First-principles data

BaSr2As2 (barium strontium arsenide) (I-42d) by r2SCAN meta-GGA → energy of formation -1.32 eV per atom
lead zinc tungstate (Pmn21) by r2SCAN meta-GGA → energy of formation -1.80 eV per atom
BaZn2Al2 intermetallic (I4/mmm) by r2SCAN+rVV10 → energy of formation -0.28 eV per atom
LiZn4N3 (lithium zinc nitride) (Imm2) by r2SCAN meta-GGA → energy of formation -0.07 eV per atom
BaFeO3 (barium iron oxide) (P63/mmc) by r2SCAN+U → energy of formation -2.18 eV per atom
SrCa4As2Te (I4/mcm) by GGA-PBE → energy of formation -1.10 eV per atom
Hg3Re2O8 (mercury rhenium oxide) (P-1), nonmagnetic calculation by r2SCAN+rVV10 → energy of formation -1.29 eV per atom
C2S4F2 (P-1) by r2SCAN+D4 → energy of formation -0.17 eV per atom
RbAcMg2S4 (rubidium actinium magnesium sulfide) (R-3m) by r2SCAN+rVV10 → energy of formation -1.82 eV per atom
RbInCrF4 (rubidium indium chromium fluoride) (Cm) by r2SCAN meta-GGA → energy of formation -2.47 eV per atom
ZrFe5 intermetallic (F-43m) by r2SCAN meta-GGA → energy of formation -0.11 eV per atom
Mn3Co2NiP3 (manganese cobalt nickel phosphide) (Amm2) by GGA-PBE → energy of formation -0.59 eV per atom
Ba2AlSbO6 (Fm-3m) by r2SCANh → energy of formation -2.71 eV per atom
Ni2Mn3V3O12 (nickel manganese vanadium oxide) (R3) by r2SCAN+rVV10 → energy of formation -2.17 eV per atom
Si5B2S (I-42m) by GGA-PBE → energy of formation -0.02 eV per atom
SrBi2O6 (strontium bismuth oxide) (P-31m) by r2SCAN+U → energy of formation -1.59 eV per atom
chromium oxide hydroxide (P41) by r2SCAN+rVV10 → energy of formation -1.83 eV per atom [experiment: Cr2O3(H2O) (phase not stated): formation enthalpy -358 kcal/mol (298 K)]
Na2Ba2SnO5 (sodium barium tin oxide) (P-4m2) by r2SCAN meta-GGA → energy of formation -2.13 eV per atom
ThO2 (P4/nmm) by GGA-PBE → energy of formation -3.65 eV per atom [experiment: ThO2 (fluorite, Fm-3m): formation enthalpy -1226.4 kJ/mol (298 K, combustion calorimetry)]
ScNpF8 (scandium neptunium fluoride) (P422) by r2SCAN meta-GGA → energy of formation -3.77 eV per atom
palmierite-type Ba3Nb2O8 (R-3m) by GGA-PBE → energy of formation -2.92 eV per atom
Pb5O4Te (P21/m) by GGA-PBE → energy of formation -0.93 eV per atom
zinc telluride (P63/mmc) by GGA-PBE → energy of formation -0.15 eV per atom [experiment: ZnTe (F-43m): formation enthalpy -28.5 kcal/mol, or -0.618 eV/atom (298 K)]
Fe2AlB2 (P4/mbm) by GGA-PBE → energy of formation -0.37 eV per atom
RbNi4O8 (rubidium nickel oxide) (P21/m) by r2SCAN+rVV10 → energy of formation -1.11 eV per atom
bismuth oxyselenide (I4/mmm) by vdW-DF-cx → energy of formation -1.06 eV per atom [experiment: formation enthalpy -438 kJ/mol (give or take 0.035, at 298 K, from decomposition pressures)]
Bi3O3(OH)F2 (P1), no spin by r2SCAN meta-GGA → energy of formation -1.56 eV per atom
beta-antimony(III) oxide by r2SCAN+rVV10 → energy of formation -1.45 eV per atom [experiment: formation enthalpy -1417 kJ/mol for Sb4O6 (orthorhombic, single crystal, 298 K)]
TaIr3 intermetallic (P63/mmc), nonmagnetic calculation by GGA-PBE → energy of formation -0.68 eV per atom
Li3OCl (Pm-3m) by HSE06 hybrid DFT → energy of formation -1.89 eV per atom
MnCr2Se4 (C2/m) by r2SCAN+rVV10 → energy of formation -0.88 eV per atom
TlTaB2O6 (Ama2) by r2SCAN meta-GGA → energy of formation -2.55 eV per atom